DFT results

1. CdMnTe2 [Pmmm]: PBEsol average volume per atom 25 Å3/atom
2. SiZrO4 [P21]: PBE average volume per atom 10 Å3/atom; vs lab value: SiZrO4 (I41/amd): volume = 10.97 Å³/atom (diffraction)
3. Sc2Ge2Te5 [P-3m1], -2.4% isotropic strain within the (0001) plane: rev-vdW-DF2 average volume per atom 28 Å3/atom
4. yttrium ruthenium silicide (YRu3Si2) [P6/mmm], -3% isotropic strain within the (0001) plane: PBEsol average volume per atom 15 Å3/atom